First-principles data

formula, space group, case, theory, remark, result, measured
ZrCu3S4, P-43m, biaxially strained by -1.5% in the (001) plane, DFT-r2SCAN, -, cell volume per atom 20.8 Å^3/atom, -
ordered TiGa0.75Al0.25, Pmm2, -, MS-B86bl, -, cell volume per atom 16.2 Å^3/atom, -
SnS2, Fd-3m, -, DFT-r2SCAN, -, hole effective mass mh* harmonically averaged over directions 0.876 m_e, -
WFe3Ni4, I4/mmm, at p = 8 GPa, PBEsol+DMFT, -, largest screened d-shell local moment in the paramagnetic phase 1.927 Bohr magnetons; largest unscreened (instantaneous) d-shell local moment 2.418 Bohr magnetons, -
Sr5Pt2Sn, I4/mcm, -, OFR2, doubtful: it includes the strain energy of another functional's geometry, formation energy from the elements -0.73 eV/atom, -
K3MnSi2O7, P-1, -, PBE+U, -, maximum site-projected spin moment 3.860 Bohr magnetons, -
Pb2HgO2Cl2, C2/m, "(010) plane strained biaxially by +2.4%, remaining dimensions unchanged", DFT (LDA), -, total energy per atom referenced to zero strain 6.822 meV atom⁻¹; mean in-plane normal stress in the tension-positive convention 2.006 GPa, -
TaNb2MoS8, Pmm2, "ε_[100] = +1%, uniaxial", r2SCAN+D3(BJ), -, lattice parameter along the a axis 3.325 Å; unit cell dimension b 12.19 Å; c-axis length 5.692 Å; crystal density 5.175 g/cm³; mean nearest-neighbour (NN) spacing 2.445 Å; d_min(S–first shell) 2.422 Å, -
MgZnPbMnO6, R3, -, DFT (LDA), -, net spin moment 0.30 μ_B/atom, -
Cu3AsSe4, Pmn21, -, vdW-DF3-opt2, -, mean density of states in a window of roughly ±0.4 eV centred on EF 0.390 states/eV per atom, -
ordered In0.625Ga0.375Te, Pm, -, DFT-PBEsol, -, crystal density 6.771 g/cm³; mean nearest-neighbour (NN) spacing 2.816 Å; lattice parameter along the a axis 4.386 Å; unit cell dimension b 4.301 Å; c-axis length 23.46 Å; lattice parameter β (conventional cell) 90.04 deg, -
C49 TiSi2, Cmcm, -, DFT-PBEsol, -, cell volume per atom 13.9 Å^3/atom, TiSi2 (Fddd): volume = 14.14 Å³/atom (diffraction)
Al7NSb6, I-4m2, -, DFT-r2SCAN, -, formation energy from the elements -0.18 eV/atom, -
Sr3Rh7Cu2, R-3m, at p = 2.5 GPa, DFT-HSE06, -, mean density of states in a window of roughly ±0.4 eV centred on EF 0.631 states/eV per atom, -
Pb3Zn3Se5Te, P3m1, -, TASK, -, conduction-band effective mass 0.89 m_e, -
CaCdC2O6, R-3, -, DFT-r2SCAN, -, median optical transition energy 11.09 eV, -